Compound, Space group, Case, Functional, Remark, Highest zone-center phonon [cm-1], experimental value
NiSi, No. 59, under uniaxial strain of +2.4% in the [010] direction, r2SCAN, without LO-TO splitting, 418, "NiSi (Pnma): highest zone-centre phonon = 398 cm⁻¹ (film, Raman scattering at room temperature)"